Computed values

Calculations on NbN (niobium nitride) in I4<sub>1</sub>md, #109 with DFT-r2SCAN yield an arithmetic mean of the Voigt and Reuss shear moduli of 245.1 GPa, a VRH Young's modulus of 589.9 GPa, a C11 of 727.0 GPa, a C12 of 150.6 GPa and a C13 of 146.8 GPa. When NbN (hexagonal epsilon-NbN, P63/mmc) is measured, the shear modulus is 200.5 GPa (ceramic, 300 K, ultrasonic interferometry). When NbN (ε, hexagonal, P63/mmc) is measured, the Young's modulus is 480 GPa.
With PET-OMat-S (machine-learned potential), we obtain for InSc<sub>2</sub>Y<sub>2</sub>N<sub>5</sub> in R3m, #160 an arithmetic mean of the Voigt and Reuss shear moduli of 105.7 GPa, a VRH Young's modulus of 261.7 GPa, a C11 of 325.4 GPa, a C12 of 97.65 GPa, a C13 of 80.82 GPa and a C33 of 330.3 GPa.
Calculations on stannite copper zinc germanium selenide in I-42m, #121 with DFT-r2SCAN yield an arithmetic mean of the Voigt and Reuss shear moduli of 30.12 GPa, a VRH Young's modulus of 78.74 GPa, a C11 of 92.94 GPa, a C12 of 55.32 GPa, a C13 of 55.77 GPa and a C33 of 92.84 GPa.
With PET-MAD-S 1.6 (machine-learned potential), we obtain for CsCl-type RuAl an arithmetic mean of the Voigt and Reuss shear moduli of 107.9 GPa, a VRH Young's modulus of 274.4 GPa, a C11 of 316.9 GPa, a C12 of 141.8 GPa, a C44 of 124.1 GPa and a Poisson's ratio (Voigt–Reuss–Hill average) of 0.272. Measurements on it find a shear modulus of 106 GPa (polycrystal, experimental column of Table 8), a Young's modulus of 267 GPa (B2) and a Poisson's ratio of 0.28 (polycrystal, experimental column of Table 8).